Simulation summary

Crystal & Symmetry & Case & Method & Result & experiment \\
\hline
half-Heusler TiPtSn & - & - & r2SCAN+rVV10 & total magnetic moment per atom 0.00 μ_B/atom & - \\
Sr$_3$In$_2$P$_4$ & Pnnm, No. 58 & - & the study of doping limits (r2SCAN+rVV10, against HSE06's band edges) & n-type doping limit (E$_{CBM}$ − E$_F$) -0.50 eV; E$_F$ − E$_V$ at the p-type doping limit -0.22 eV & - \\
Cu$_2$CdSiS$_4$ & Pmn2$_1$, No. 31 & - & r2SCAN & r2SCAN electronic dielectric constant 6.72 & - \\
2H-MoTe2 & P63/mmc & - & r2SCAN+rVV10 & calculated bandgap 0.87 eV & band gap = 1.0 eV (2H) \\
tetragonal SrSnO$_3$ & - & - & G0W0 with spin-orbit coupling & calculated bandgap 4.13 eV & SrSnO3 (Pnma): band gap = 4.1 eV \\
Sr$_2$GdOsO$_6$ & C2/m, No. 12 & - & HSE06 & calculated minimum direct band gap 2.35 eV & - \\
FeCr(PO$_4$)$_2$ & P2$_1$/m, No. 11 & - & r2SCAN+U & bulk elastic modulus 76 GPa & - \\
Ba$_2$Zn$_3$As$_2$O$_2$ & I4/mmm, No. 139 & - & HSE06 & volume 19.3 Å³/atom & - \\
La$_8$Ir$_{24}$AuGa$_{15}$ & Cmm2, No. 35 & - & r2SCAN & bulk elastic modulus 183 GPa & - \\
γ-Nb$_4$N$_3$ & - & point defect B$_{\mathrm{i}}$ & r2SCAN & ΔV on adding one B atom 5.2 Å^3; change in total magnetization of the cell upon insertion of one B atom 0.00 μB & - \\
Sc$_6$Ga$_2$O & P2$_1$/c, No. 14 & - & r2SCAN & volume 19.1 Å³/atom & - \\
Nb$_3$CP & Cmcm, No. 63 & (130) face & r2SCAN & surface energy per unit area 1.56 J/m^2 & - \\
FeCrTeO$_6$ & P4$_2$nm, No. 102 & - & r2SCAN+U & modulus of elasticity in shear 108 GPa; Young's modulus 277 GPa & - \\
Na$_2$Ag$_2$Zn$_{15}$ & R$\bar{3}$m, No. 166 & - & r2SCAN & bulk elastic modulus 74 GPa & - \\
AgCd$_2$InS$_4$ & Cm, No. 8 & - & HSE06 with spin-orbit coupling where it matters, averaged at 300 K, over all directions & average effective mass of holes with the HSE06 hybrid functional 0.91 m_0 & - \\
CuPt$_2$Se$_4$ & P2/m, No. 10 & - & HSE06 & calculated bandgap 0.44 eV & - \\